crystal & symmetry & case & method & remark & net magnetization [μ_B/atom] & experiment \\
\hline
Ni$_{2}$SnO$_{4}$ (nickel tin oxide) & Fd-3m & with the lattice vectors of Ni$_{2}$GeO$_{4}$ & DFT (r2SCAN) & - & 0.57 & - \\
FePt$_{2}$Ni intermetallic & P4/mmm & uniaxially strained by -1.5% along [001] & rev-vdW-DF2 & - & 1.16 & - \\
CoPd$_{3}$ intermetallic & P4/mmm & -1% equibiaxial strain in (001) & DFT (LDA) & - & 0.67 & unstrained CoPd3 (alloy, Fm-3m): saturation moment per atom = 0.85 μB (magnetic induction) \\
CrAu$_{5}$ intermetallic & P2/m & - & BLYP & not the ground state & 0.70 & - \\
CaGd$_{2}$InS (calcium gadolinium indium sulfide) & P4/mmm & - & PBEsol+SOC & not the ground state & 2.82 & - \\
Hf$_{3}$FeCo$_{2}$Pt$_{6}$ intermetallic & C2/m & - & WC & - & 0.30 & - \\
1T-VS2 & P-3m1 & +2.4% uniaxial strain along [11-20] & r²SCAN-L & - & 0.33 & - \\
FeAgO4 & I-4 & - & DFT (r2SCAN) & - & 0.18 & - \\